DFT results

As measured, LiIrB (Fddd) has a volume of 12.21 Å³/atom (diffraction). Within PBE, LiIrB in Fddd is found to have an average volume per atom of 12.4 Å³/atom.